ordered W$_{0.5}$Mo$_{0.5}$O$_{3}$ (space group P4/n), +1.2% biaxial strain in the (001) plane | PBEsol | strain energy: 1.328 meV atom⁻¹ | half-trace of the in-plane stress tensor (compression negative): 1.507 GPa
Mg$_{5}$ZnO$_{6}$ (space group C2/m), -1% biaxial strain in the (001) plane | PBE | strain energy: 2.366 meV atom⁻¹ | half-trace of the in-plane stress tensor (compression negative): -3.669 GPa
SnWO$_{5}$ (space group Pmn2$_{1}$) | PBE | directionally averaged hole effective mass (harmonic mean): 2.445 m0
ZnGeN$_{2}$ (zinc germanium nitride) (space group P3m1) | LDA | average volume per atom: 11.2 Å³/atom [measured: ZnGeN2 (Pna21): volume = 11.40 Å³/atom (diffraction)]
zinc-blende cadmium(II) sulfide (space group F$\bar{4}$3m), -3% uniaxial strain along [001] | GW (G₀W₀@PBE) | computed E$_{gap}$: 1.86 eV [measured: unstrained CdS (sphalerite, F-43m): band gap = 2.4 eV]
beta-Ge3N4 (space group P63/m), -0.75% biaxial strain in the (0001) plane | r2SCAN (remark: doubtful: it includes the strain energy of another functional's geometry) | strain energy: 4.838 meV atom⁻¹
Ta3SbO10 (space group P4mm) | PBEsol | formation energy: -2.35 eV atom⁻¹
HfTi$_{2}$VO$_{8}$ (space group P$\bar{4}$m2), +3.6% biaxial strain in the (001) plane | PBEsol (remark: doubtful) | strain energy: 27.48 meV atom⁻¹
Pb$_{3}$GeTeSe$_{3}$ (space group Cm) | PBE (remark: without LO-TO splitting) | highest Γ-point phonon frequency: 177 cm⁻¹
TaWTe4, sheet, -1% biaxial strain in its plane | PET-OMat-S (machine-learned potential) | strain energy: 1.855 meV atom⁻¹ | mean normal membrane stress (tension positive): -0.824 N/m
SbVTe$_{4}$, two-dimensional crystal, +1.5% uniaxial strain in its plane, at right angles to a shortest lattice vector | PBEsol | work function: 5.02 eV
L10 PtZn | PBE | a-axis lattice constant: 2.878 Å | mass density: 14.86 g cm⁻³ | mean nearest-neighbor separation: 2.689 Å | shortest Pt–neighbor distance in the first coordination shell: 2.689 Å | distance from Pt to its farthest first-shell neighbor: 2.878 Å [measured: a = 2.864, c = 3.51 Å (diffraction)]